Simulation summary

MnPdGe in Ima2 by DFT-r2SCAN => net magnetic moment 1.25 μB/atom; vs measured: MnPdGe (P-62m): net moment = 1.17 μB/atom (at 6 K)
Na3Ag3W2O6F6 in R-3 by r²SCAN+rVV10 => shear modulus 15 GPa, Young's modulus 41 GPa
Sn$_2$Cu$_4$Ba in R$\bar{3}$m by DFT-r2SCAN => formation energy -0.20 eV/atom
ZnNa$_2$H$_4$ in I$\bar{4}$2d by DFT-PBE => formation energy -0.15 eV/atom
PdNi$_4$La in Cmmm by DFT-PBE => net magnetic moment 0.22 μB/atom
Be3CoN3 in P63/mmc by DFT-r2SCAN => net magnetic moment 0.00 μB/atom
perovskite CrYbO$_3$ by r²SCAN+U => volume 10.7 Å³/atom
VLi$_3$O$_4$ in P$\bar{4}$3n by r²SCAN+U => formation energy -2.37 eV/atom
ZnRh$_2$Co in P4/mmm by DFT-r2SCAN => largest atomic moment 2.40 μB, magnetisation 0.82 T, size of the spin polarisation at Fermi level 57 %, lead of parallel spins over the best other order 58 meV per magnetic atom
Ni$_4$LuB in P6/mmm by DFT-r2SCAN => shear modulus 86.6 GPa, Young's modulus 225 GPa
W$_2$Rb$_3$F$_9$ in R3m by r²SCAN+U => largest atomic moment 1.20 μB, magnetisation 0.00 T, lead of parallel spins over the best other order -232 meV per magnetic atom
In$_4$NaBr$_5$ in Pmma by r²SCAN+rVV10 => formation energy -0.94 eV/atom
Ni$_2$KO$_4$ in Pmmn by r²SCAN+rVV10 => formation energy -1.31 eV/atom
PbI$_2$ in I4$_1$/amd by DFT-PBE => net magnetic moment 0.00 μB/atom
Fe$_2$CuKS$_4$ in I$\bar{4}$m2 by DFT-r2SCAN => density 3.51 g/cm³, energy above competing phases 32 meV/atom, cohesive energy 4.00 eV/atom
AlNiTi in Cmcm by DFT-r2SCAN => largest atomic moment 0.50 μB, magnetisation 0.00 T, size of the spin polarisation at Fermi level 0.0 %, lead of parallel spins over the best other order -1 meV per magnetic atom
HgAgSBr in Pmma by DFT-HSE06 => calculated band gap 2.42 eV
Sn$_2$Ba$_3$Li$_4$N$_6$ in C2/m by r²SCANh => calculated band gap 2.65 eV
UNiSr$_2$O$_6$ in C2/m by r²SCAN+U => formation energy -3.02 eV/atom
Mg(HSO4)2·2H2O in P-1 by r²SCAN+D3 => volume 9.7 Å³/atom
Rb2AgPS4 in Ibam by DFT-HSE06 => calculated least direct gap 3.03 eV; vs measured: Rb2AgPS4 (P-1): band gap = 2.6 eV (298 K, diffuse reflectance)
Ga$_2$BaGe$_2$ in I4/mmm by DFT-r2SCAN => net magnetic moment 0.00 μB/atom
YK$_3$F$_6$ in P2$_1$/c by DFT-PBE => volume 19.5 Å³/atom
Cs$_6$Te$_2$BrCl in P4mm by r²SCAN+rVV10 => formation energy -1.60 eV/atom
CoWCl5 in Cmme by r²SCAN+U+rVV10 => formation energy -1.00 eV/atom
ThFeSbN in P4/nmm by DFT-r2SCAN => formation energy -1.07 eV/atom
Mn3VO4 in Pm-3m by PBE+U => calculated least direct gap 1.59 eV
IrYBa$_2$O$_6$ in Fm$\bar{3}$m by DFT-r2SCAN => density 7.42 g/cm³, energy above competing phases -57 meV/atom, cohesive energy 5.85 eV/atom, states at Fermi level 0.31 per eV per atom
Ni$_3$MgCa$_2$ in P6$_3$/mmc by r²SCAN+rVV10 => net magnetic moment 0.00 μB/atom
TlLiO in P3m1 by r²SCAN with spin-orbit coupling => valley splitting of the valence edge in r2SCAN 10 meV
Eu$_2$SiO$_4$ in C2/m by r²SCAN+rVV10 => largest atomic moment 6.70 μB, magnetisation 1.71 T, lead of parallel spins over the best other order 3 meV per magnetic atom; vs measured: Eu2SiO4 (P21/c): ordered moment = 6.36 μB (for Eu, saturation magnetization per Eu ion); Eu2SiO4 (orthorhombic, Pnma): saturation moment per atom = 1.86 μB (single crystal, 0 K)
Fe$_2$Li$_4$K$_3$S$_6$ in C2/m by DFT-r2SCAN => largest atomic moment 3.46 μB, magnetisation 0.00 T, lead of parallel spins over the best other order -11 meV per magnetic atom